First-principles data

Task: estimate the GLLB-SC result for GeSiO4 in C2 (+3% biaxial strain in the (010) plane, other dimensions held).
Answer: computed direct band gap 6.307 eV

Q: What does GW (G₀W₀@PBEsol) give for GaAlN2 in P3m1?
A: The computed direct band gap is 3.895 eV.

Q: What does HSE06@PBE give for a freestanding sheet of Bi$_5$SbSeTe$_8$ (ε$_{biax}$ = -2% in plane)?
A: The computed direct band gap is 1.563 eV.

In experiments on unstrained Ag3AsS3 (R3c), the smallest direct gap is 2.17 eV (optical absorption).
Q: What does PBE+D3 give for Ag3AsS3 in C2/c (-3% uniaxial strain along [001], other dimensions held)?
A: The computed direct band gap is 1.681 eV.

Q: What does GW (G₀W₀@LDA) give for cubic silver tantalate?
A: The computed direct band gap is 4.039 eV.

Task: estimate the WC result for monoclinic LuGa$_2$AlO$_6$ in Cm.
Answer: computed direct band gap 2.777 eV

Task: estimate the GW (G₀W₀@PBE) result for monoclinic Ge$_4$STe$_3$ in Pm (ε_[001] = +2%, uniaxial) (remark: doubtful: the step to a band edge, which was taken from another method's bands, may not hold here).
Answer: computed direct band gap 0.454 eV

Task: estimate the PBE0 result for tetragonal hafnium titanate in P$\bar{4}$m2 (lattice fixed to that of HfZrO$_4$).
Answer: computed direct band gap 4.486 eV

Q: What does PBE give for cubic HfZr$_3$O$_8$ in Pm$\bar{3}$m?
A: The computed direct band gap is 3.534 eV.

As measured, GaP0.8As0.2 (alloy, F-43m) has a smallest direct gap of 2.44 eV (polycrystal, 1e+17 carriers per cm³, 300 K, electroreflectance).
Task: estimate the WC result for Ga5P4As in Cm.
Answer: computed direct band gap 1.455 eV

Task: estimate the HSE06@PBE result for monoclinic CdSn$_5$O$_6$ in Cm.
Answer: computed direct band gap 1.881 eV

Q: What does revTPSS give for monoclinic PbSnSTe in C2/m (remark: doubtful: the gap is so narrow that the bands may be crossed or inverted)?
A: The computed direct band gap is 0.136 eV.

Task: estimate the r2SCAN result for Ruddlesden-Popper Sr2ZrO4 in I4/mmm (+1% uniaxial strain along [110]).
Answer: computed direct band gap 3.861 eV

Q: What does HSE06 give for InSbS3 in Cm (at 0.5 GPa)?
A: The computed direct band gap is 2.098 eV.

As measured, ZnSe0.5Te0.5 (alloy, F-43m) has a band gap of 2.12 eV.
Q: What does PBE give for monoclinic Zn$_2$SeTe in Pm?
A: The computed direct band gap is 1.162 eV.

Measurements on PbHfO3 (perovskite, Pbam) find a band gap of 3.4 eV (optical measurement).
Task: estimate the mBJ result for cubic PbHfO3 in Pm-3m.
Answer: computed direct band gap 3.508 eV

Q: What does SCAN give for AlTaO4 in Cmc21 (+6.75% shear strain between [001] and [010])?
A: The computed direct band gap is 3.788 eV.

Experiment gives InP (P63mc) a band gap of 1.42 eV (nanostructure, 300 K, photoluminescence).
Task: estimate the GW (G₀W₀@PBE) result for WZ indium(III) phosphide.
Answer: computed direct band gap 1.055 eV

Q: What does HSE06 give for elpasolite Cs2LiLaCl6 in Fm-3m (+2.25% shear strain between [001] and [110])?
A: The computed direct band gap is 6.311 eV.

Q: What does PBE0@PBE give for tetragonal Cs$_2$ClBr in P4mm (under biaxial strain of -1% in the (001) plane)?
A: The computed direct band gap is 6.376 eV.

Task: estimate the HSE06@PBE result for Li2GaAlO4 in C2/m (+3% biaxial strain in the (001) plane, other dimensions held).
Answer: computed direct band gap 5.981 eV

Task: estimate the GW (G₀W₀@LDA) result for cubic titanium orthosilicate in F$\bar{4}$3m (starting from the F$\bar{4}$3m structure).
Answer: computed direct band gap 7.509 eV

Q: What does LDA give for rosiaite (lead metaantimonate)?
A: The computed direct band gap is 2.330 eV.

Task: estimate the PBE result for monoclinic Ga$_3$P$_2$N in Cc (+3% strain along [100], no Poisson relaxation).
Answer: computed direct band gap 0.818 eV